We ran HSE06 on MgWO4 (magnesium tungstate) (I41/a) and found that its computed band gap is 4.43 eV. Measurements on MgWO4 (wolframite, monoclinic, P2/c) find a band gap of 4.06 eV.
We ran r2SCAN on Lu2RuIr (Fm-3m) and found that its crystal density is 14.59 g/cm3, its mean nearest-neighbor separation is 2.875 Å, its a-axis length is 6.641 Å and its mean bond length between the Lu site and its 8 nearest neighbours is 2.875 Å.
We ran PBEsol on ZnBr3 (C2) and found that its mean bond length between the Zn site and its 4 nearest neighbours is 2.411 Å.
We ran PBEsol on Ti5Te4 (I4/m) (at 1.5 GPa) and found that its electronic DOS in a window of about ±0.2 eV centered on the Fermi energy is 0.717 states/eV per atom.
When Ga3FeSc3Ge2 (P-62m) is calculated with SevenNet-l3i5 (machine-learned potential), the B0 is 98 GPa.
We ran HSE06 on Zn4P (Pm-3m) and found that its computed band gap is 0.00 eV.
When CsNiBr3 (P63/mmc) is calculated with HSE06, the maximum atom-resolved spin moment is 1.611 Bohr magnetons.
When CuCo2Ti3 (P4/mmm) is calculated with EAM (force field), the elastic stiffness constant C44 is 87.84 GPa and the isotropic Poisson ratio (VRH) is 0.383.
When TaTe2 (tantalum ditelluride) (R3m) (under 6 GPa) is calculated with vdW-DF3-opt2, the electronic DOS in a window of about ±0.2 eV centered on the Fermi energy is 0.848 states/eV per atom and the average band velocity magnitude at EF is 2.755 10⁵ m/s.
When cubic double perovskite BYNO (uniaxial strain ∥ [111]: -0.5%) is calculated with PBEsol (remark: doubtful), the directional harmonic mean hole mass ⟨1/mh*⟩⁻¹ is 1.393 mₑ.
When Ga2B2N3Sb (R3m) is calculated with PET-OMAD-S (machine-learned potential), the elastic stiffness constant C11 is -623.0 GPa, the elastic stiffness constant C12 is 981.9 GPa, the elastic stiffness constant C13 is 74.42 GPa, the elastic stiffness constant C33 is 313.2 GPa and the elastic stiffness constant C44 is -1.73 GPa.
We ran optB88-vdW on Au2CoSn (P4/mmm) and found that its electronic DOS in a window of about ±0.2 eV centered on the Fermi energy is 1.295 states/eV per atom, its average band velocity magnitude at EF is 2.509 10⁵ m/s, its near-EF spin polarization is -72.31 % and its maximum atom-resolved spin moment is 1.500 Bohr magnetons.
When NaClF6 (R-3m) is calculated with DD-RSH-CAM, the computed band gap is 7.10 eV.
We ran r2SCAN on PbAlMn (P4/nmm) (same cell size and shape as MnAlGe) and found that its electronic DOS in a window of about ±0.2 eV centered on the Fermi energy is 0.426 states/eV per atom, its near-EF spin polarization is -23.60 % and its maximum atom-resolved spin moment is 1.995 Bohr magnetons.
When PtNi7Si8 (Cm) is calculated with PET-OMat-S (machine-learned potential), the polycrystalline shear modulus in the Voigt-Reuss-Hill approximation is 62.44 GPa, the Hill Young's modulus EH is 166.5 GPa, the isotropic Poisson ratio (VRH) is 0.333, the longitudinal wave velocity of the polycrystalline aggregate is 6.030 km s⁻¹, the transverse acoustic velocity vT in polycrystalline form is 3.016 km s⁻¹ and the Debye temperature ΘD from the average sound velocity is 433.4 K.
We ran LDA on Pd3Rh (Pmmn) and found that its electronic DOS in a window of about ±0.2 eV centered on the Fermi energy is 2.220 states/eV per atom, its near-EF spin polarization is -1.36 % and its maximum atom-resolved spin moment is 0.420 Bohr magnetons.
When Nb6Mg3O11 (P-3m1) is calculated with HSE06, the computed Eg (direct) is 1.720 eV.
We ran PBEsol+SOC on Fe3Si (triiron silicide) (Fm-3m) (spins antiparallel between neighbouring (110) planes) and found that its net spin moment is 0.00 μ_B/atom. Experimentally, Fe3Si (D0_3 (AlFe3 type), Fm-3m) has a saturation moment per atom of 1.21 μB (6.5 K).
We ran HSE06 on Ag3RhSr4 (R-3m) and found that its atomic volume is 28.9 Å³/atom.
We ran HSE06 on Pt9AuSn2 (P4/mmm) (+1% biaxial strain in the (001) plane) and found that its electronic DOS in a window of about ±0.4 eV centered on the Fermi energy is 0.627 states/eV per atom and its mean in-plane stress σ∥ (positive = tensile) is 1.333 GPa.
When SeO2 (selenium dioxide) (P42/mbc) is calculated with M11-L, the median optical excitation energy is 7.705 eV.
We ran PBEsol on LuBaTe2F (P4/mmm) and found that its formation energy from the elements is -2.19 eV/atom.
We ran rVV10 on C10H12P2O8S2 (P-1) and found that its formation energy from the elements is -0.36 eV/atom.
When AlNiTlF6 (P312) (ε_biax = +3.6% in the (0001) plane) is calculated with r2SCAN (remark: doubtful), the directional harmonic mean hole mass ⟨1/mh*⟩⁻¹ is 9.092 mₑ.